Calculated properties

Within GGA-PBE, ZnPb3SeTe3 (R3m, rhombohedral) is found to have a calculated smallest direct gap of 1.089 eV.
InAl3O6 (Cm) was studied in LAK, where its hole mass (harmonic mean over directions) equals 5.046 m_e.
GaGeSiO6 (P2) (+1.5% biaxial strain in the (010) plane) was studied in LDA, where its volume equals 16.2 Å³/atom.
Within GGA-PBE, gamma'-molybdenum monocarbide (P63/mmc, hexagonal) is found to have a density of states within about 0.2 eV of the Fermi level of 0.348 states/eV per atom.
Cd2SeSO8 (Amm2, orthorhombic) was studied in mBJ, where its electron effective mass equals 0.59 m_e.
Within PBE+D3, wurtzite cadmium sulfide is found to have a volume of 25.3 Å³/atom. When CdS (P63mc) is measured, the volume is 25.12 Å³/atom (diffraction).
Within GGA-PBEsol, ZnMgSe2 (P63mc, hexagonal) is found to have a volume of 25.0 Å³/atom.
Within PET-OMAD-S (machine-learned potential), PbF2 (Fm-3m) (+1.2% biaxial strain in the (001) plane) is found to have a volume of 17.3 Å³/atom. When unstrained PbF2 (Fm-3m) is measured, the volume is 18.02 Å³/atom (diffraction).
Within LDA, GeSnO3 (Pm-3m, cubic) is found to have a calculated smallest direct gap of 2.319 eV.
Pt3Co2Rh (P4/mmm, tetragonal) (under uniaxial strain of +1% in the [100] direction) was studied in GGA-PBE, where its density of states within about 0.2 eV of the Fermi level equals 1.365 states/eV per atom, its spin polarisation near the Fermi level equals -17.71 %, its largest spin moment on one atom equals 1.983 μB, its energy relative to the unstrained cell equals 1.411 meV/atom and its uniaxial stress, positive in tension equals 3.034 GPa.
NiPtIr2 (Pmmm, orthorhombic) was studied in LDA (remark: doubtful: it includes the strain energy of another functional's geometry), where its formation energy equals 0.11 eV/atom.
Within SevenNet-l3i5 (machine-learned potential), Co3PdGeSi3 (Pm, monoclinic) is found to have a volume of 12.9 Å³/atom.
Mo2W3 (C2/m, monoclinic) ((001) in-plane biaxial strain of -0.8%) was studied in LAK, where its density of states within about 0.2 eV of the Fermi level equals 0.430 states/eV per atom.
Within GGA-PBE, Au3Li (I4/mmm, tetragonal) ((001) in-plane biaxial strain of +1.5%) is found to have a lattice constant a of 4.068 Å, a lattice constant c of 8.228 Å, a density of 14.58 g/cm³, a mean distance to the nearest neighbour of 2.876 Å, a shortest distance from Au to its first shell of neighbours of 2.876 Å and a longest distance from Au to its first shell of neighbours of 2.893 Å.
RuNi (P4/mmm, tetragonal) was studied in r²SCAN, where its bulk modulus equals 276 GPa.
FeB-type hafnium monosilicide was studied in rev-vdW-DF2, where its volume equals 17.0 Å³/atom. In experiments on HfSi (Pnma), the volume is 16.97 Å³/atom (diffraction).